Computed values

Compound	Symmetry	System	Method	Remark	Result	experiment
tetragonal LaYAl₂O₆	I4̄2m, #121	uniaxial [100] strain of +0.8%	r²SCAN	doubtful	directional harmonic mean hole mass ⟨1/mh*⟩⁻¹ 1.147 m_0	-
trigonal PbZnTe₂	P3m1, #156	-	LDA	without LO-TO splitting	highest phonon wavenumber at q = 0 (without LO–TO splitting) 197 cm^-1	-
orthorhombic calcium iridate	Cmcm, #63	P = 8 GPa	optB88-vdW	doubtful	density of states within about 0.2 eV of the Fermi energy 0.648 states/eV per atom; largest on-site spin moment 0.124 Bohr magnetons	-
monoclinic SnPbGe₃SiN₈	Pm, #6	-	PBE	-	V/N 14 Å3/atom	-
WMo	I41/amd	-	vdW-DF2	-	density of states within about 0.4 eV of the Fermi energy 0.630 states/eV per atom; energy relative to the Cmmm ordering -0.026 meV per atom	-
LaCuOSe	P4/nmm	-1% biaxial strain in the (110) plane	AM05	-	directional harmonic mean hole mass ⟨1/mh*⟩⁻¹ 0.564 m_0; energy difference ΔE with respect to the unstrained lattice 1.487 meV per atom; mean biaxial stress (tension positive) -1.358 GPa	LaCuOSe (P4/nmm): hole mass 1.6 m_e (1.7e+21 carriers per cm³, 298 K, Mg-doped, degenerate p-type, epitaxial film, free-carrier absorption)
hexagonal YAgO₃	P6₃cm, #185	P = 16 GPa	PBE	-	volumetric change -9.318 %	-
Pt2CuAl6	I4/mmm	+0.75% biaxial strain in the (001) plane	EAM (force field)	-	energy difference ΔE with respect to the unstrained lattice 0.391 meV per atom; mean biaxial stress (tension positive) 0.490 GPa	-
tetragonal Pd₃Bi₂AlCl₂	I4̄m2, #119	-	PBE+D3(BJ)	-	V/N 22 Å3/atom	-
orthorhombic ordered Ge₀.₂₅Si₀.₇₅O₂	Cmmm, #65	-	r²SCAN	doubtful: it includes the strain energy of another functional's geometry	ΔHf -2.6 eV atom⁻¹	-
monoclinic BiSbS₃	Cm, #8	-	r2SCAN+D3(BJ)	-	calculated Eg (direct) 0.908 eV	-
monoclinic In₅Sn	C2/m, #12	ε_biax = -0.75% in the (010) plane	PET-OMat-S (machine-learned potential)	doubtful: it relaxed to a cell whose proportions differ from the given one's by over 8%	V/N 28 Å3/atom	-
monoclinic Li₃Al₂Bi₂	C2/m, #12	-	PET-OMAD-S (machine-learned potential)	-	V/N 23 Å3/atom	-
orthorhombic VNbO₄	Cmmm, #65	keeping the TaNbO₄ lattice	PBEsol+U	-	density of states within about 0.2 eV of the Fermi energy 0.312 states/eV per atom; spin polarization near the Fermi level 72.13 %; largest on-site spin moment 1.764 Bohr magnetons	-
cubic tungsten(VI) oxide	-	ε_biax = +1% in the (001) plane	GW (G0W0 from PBE)	-	calculated Eg (direct) 2.132 eV	unstrained WO3 (P21/c): smallest direct gap 3.5 eV (direct optical gap, photoelectrochemical)
orthorhombic TiNbGe₂	Cmmm, #65	ε_biax = -1.5% in the (001) plane	PBEsol	-	density of states within about 0.2 eV of the Fermi energy 0.526 states/eV per atom; avg. Fermi velocity vF 4.267 10⁵ m/s; energy difference ΔE with respect to the unstrained lattice 3.959 meV per atom; mean biaxial stress (tension positive) -2.777 GPa	-
B2 PdAl	-	-	PBEsol	-	V/N 14 Å3/atom	-
rhombohedral ordered AlP₀.₅As₀.₅	R3m, #160	+1% [0001] uniaxial strain, lateral dimensions fixed	GW (G0W0 from PBE)	-	calculated Eg 2.0 eV	-
trigonal HfSnS₄	P3̄m1, #164	uniaxial [112̄0] strain of -0.8%	r2SCAN+D3(BJ)	doubtful	electron effective mass 0.47 m_0	-
CuAlTe2	Amm2	-	WC	-	calculated Eg 0.0 eV	CuAlTe2 (I-42d): band gap 2.06 eV (approximate)
trigonal FeCoNi	P3m1, #156	-	MEAM (force field)	-	B0 200 GPa	FeCoNi (alloy, Fm-3m): bulk modulus 177 GPa (from single-crystal sound velocities)
hexagonal Mg₂WB₆	P6/mmm, #191	-	PET-OMat-S (machine-learned potential)	-	ΔHf -0.2 eV atom⁻¹	-
TiInO3	R3c	-	LDA	-	density of states within about 0.2 eV of the Fermi energy 0.558 states/eV per atom	-
Ta2CN	P3m1	-	r²SCAN	-	V/N 13 Å3/atom	-